Computed values

Within PBE0, Ag2CdGeTe2Se2 (C2) is found to have a calculated band gap of 1.34 eV.
ordered K2Si0.5Ge0.5Sb2 (I222) was studied in PBEsol, where its transverse speed of sound in a polycrystal equals 1.324 km/s and its elastic Debye temperature equals 134.4 K.
ordered Rb0.5Na0.5GeH3 (Pm) (at the lattice parameters of KNaGe2H6) was studied in SCAN0, where its calculated smallest direct gap equals 3.763 eV.
wurtzite ZnO (P63mc) (+1% uniaxial strain along [11-20]) was studied in r2SCAN, where its mean transverse strain equals -0.374 %.
Within optB88-vdW, HgCN2 (mercuric cyanamide) (P21/c) is found to have a calculated smallest direct gap of 2.160 eV.
In the lab, KBiS2 (alloy, Fm-3m) shows a band gap of 1.23 eV (diffuse reflectance). Within DSH, KBiS2 (potassium bismuth disulfide) (P-3m1) is found to have a calculated smallest direct gap of 2.652 eV.
Au6SnSb (Fm-3m) was studied in HSE06, where its calculated band gap equals 0.00 eV.
CaO8V2Zr (I-4m2) was studied in r2SCAN (remark: without LO-TO splitting), where its highest zone-center phonon frequency equals 921 cm-1.
Within PBEsol, ScTe (scandium monotelluride) (P63/mmc) (under biaxial strain of +0.8% in the (0001) plane) is found to have a density of states within about 0.2 eV of the Fermi level of 0.549 states/eV per atom, an energy relative to the unstrained cell of 0.788 meV/atom and a mean in-plane stress, positive in tension of 0.634 GPa.
Within GAM, AuBr3Na4 (Cmmm) is found to have a formation energy of -1.21 eV/atom.
Within vdW-DF3-opt2, Rh5Ti (Cmmm) (under 10 GPa) is found to have a density of states within about 0.2 eV of the Fermi level of 1.041 states/eV per atom.
SnZnS2 (C2) was studied in r2SCAN, where its mean electron effective mass equals 0.53 m_e.